Computed values

Task: estimate the DFT-PBEsol result for TiNbRu2 (space group P4/mmm) (remark: without LO-TO splitting).
Answer: highest zone-center phonon 258 cm⁻¹

Q: What does rVV10 give for ordered HfS0.5SeTe0.5 (space group #156) (remark: without LO-TO splitting)?
A: The highest zone-center phonon is 281 cm⁻¹.

Q: What does HISS give for Cs2GeCl5Br (space group #107) ([110] axis strained uniaxially by +0.8%) (remark: without LO-TO splitting)?
A: The highest zone-center phonon is 320 cm⁻¹.

Task: estimate the DFT-PBEsol result for BaCaIn2AsP (space group C2/m) (on the lattice of BaCaAg2AsP) (remark: without LO-TO splitting).
Answer: highest zone-center phonon 309 cm⁻¹

Q: What does DFT-HSE06 give for V2Mn (space group #139) (-1% equibiaxial strain in (110)) (remark: without LO-TO splitting)?
A: The highest zone-center phonon is 406 cm⁻¹.

Q: What does DFT-r2SCAN give for SrAl2C2 (space group #164) (+0.5% equibiaxial strain in (0001)) (remark: without LO-TO splitting)?
A: The highest zone-center phonon is 580 cm⁻¹.

Task: estimate the DFT-r2SCAN result for ZnCd2Al3Bi3S3 (space group #8) (remark: without LO-TO splitting).
Answer: highest zone-center phonon 404 cm⁻¹

Task: estimate the SevenNet-l3i5+D3(BJ) (machine-learned potential) result for CdGa2SiO6 (space group #164) (remark: without LO-TO splitting).
Answer: highest zone-center phonon 777 cm⁻¹

In the lab, SiO2 (P42/mnm) shows a highest zone-centre phonon of 966.2 cm⁻¹ (Raman).
Q: What does optB88-vdW give for beta-cristobalite silicon dioxide (space group #122) (remark: without LO-TO splitting)?
A: The highest zone-center phonon is 1071 cm⁻¹.

Task: estimate the PET-OMAD-S (machine-learned potential) result for PtPd2In (space group #123) (remark: without LO-TO splitting).
Answer: highest zone-center phonon 197 cm⁻¹

Task: estimate the MACE-MPA-0 (machine-learned potential) result for LaCuTe2 (space group #51) (remark: without LO-TO splitting).
Answer: highest zone-center phonon 246 cm⁻¹

Task: estimate the SevenNet-0 (machine-learned potential) result for InSeF (space group #186) (remark: without LO-TO splitting).
Answer: highest zone-center phonon 259 cm⁻¹

Q: What does DFT-HSE06 give for L12 ScRh3 (remark: without LO-TO splitting)?
A: The highest zone-center phonon is 242 cm⁻¹.

Task: estimate the DFT-PBEsol result for L12-ordered Au3Cu (shear strain of +3.6% between the [110] and [001] directions) (remark: without LO-TO splitting).
Answer: highest zone-center phonon 174 cm⁻¹

Q: What does DFT-PBEsol give for Cs2Cd2SSe2 (space group #12) (-2% equibiaxial strain in (100)) (remark: without LO-TO splitting)?
A: The highest zone-center phonon is 336 cm⁻¹.

Task: estimate the DFT-PBEsol result for SrBiAsO6 (space group P312) (remark: without LO-TO splitting).
Answer: highest zone-center phonon 643 cm⁻¹